First-principles data

Gd1 In1 O3 [P3m1], superlattice with 1/1 periodicity by HSE06 → calculated VBM–CBM gap 3.21 eV
In2Au4BiSb [Amm2], 2 + 2 superlattice by r2SCAN → calculated VBM–CBM gap 0.00 eV
Ag2 Fe1 Hf1 Zn2 [Imm2], superlattice with 1/1 periodicity by MGGAC → calculated VBM–CBM gap 0.00 eV
Au2 Fe1 Ga4 Re1 [Pmm2], superlattice with 1/1 periodicity by HISS → calculated VBM–CBM gap 0.00 eV
Ag1 Ti4 [I4/mmm] by r2SCAN → calculated VBM–CBM gap 0.00 eV
Pb1 S1 Se1 [P21212], superlattice with 2/2 periodicity by rSCAN → calculated VBM–CBM gap 0.62 eV
Pt3 Ta1 [P-6m2] by LDA → calculated VBM–CBM gap 0.00 eV
Co4 Fe1 Ga2 Zn1 [P4/mmm] by HISS → calculated VBM–CBM gap 0.00 eV
Ba2 Co3 Pb4 Rh3 [P6/mmm], superlattice with 2/2 periodicity by PBEsol → calculated VBM–CBM gap 0.00 eV
TiFeIrGa [F-43m] by WC → calculated VBM–CBM gap 0.00 eV
Cs2 Ni1 Rh1 S4 [P2/c], superlattice with 2/2 periodicity by r2SCAN → calculated VBM–CBM gap 0.00 eV
3C-SiC [F-43m] by GW (G₀W₀@HSE06) → calculated VBM–CBM gap 2.51 eV; vs measured: band gap 2.3 eV
Si2Ge2N4SO [Cm], 2 + 2 superlattice by r2SCAN → calculated VBM–CBM gap 3.84 eV
Hf1 Se4 V1 [P-3m1] by r2SCAN+rVV10 → calculated VBM–CBM gap 0.00 eV
Fe1 Ga1 Mn1 Ni4 Si1 [P4/mmm], superlattice with 3/3 periodicity by HSE06 → calculated VBM–CBM gap 0.00 eV
As2 Ga1 H2 In1 Rb2 [P3m1], superlattice with 3/3 periodicity by HSE06 → calculated VBM–CBM gap 0.96 eV